First-principles data

| Formula | Symmetry | Case | Functional | Work function [eV] | experimental value |
|---|---|---|---|---|---|
| SnIn | C2/m, monoclinic | (010) face, film thickness 8.2 Å | optB88-vdW | 4.07 | - |
| MoTe2 | P21/m | sheet, 1 layer | LDA | 4.69 | MoTe2 (1T' (monoclinic), P21/m): work function 4.5 eV (film, UPS) |
| HfTe2 | - | neutral V(Hf) in a sheet, 36-atom supercell | LDA | 5.41 | - |
| TiHfTe4 | - | free-standing 2D crystal | AM05 | 4.80 | - |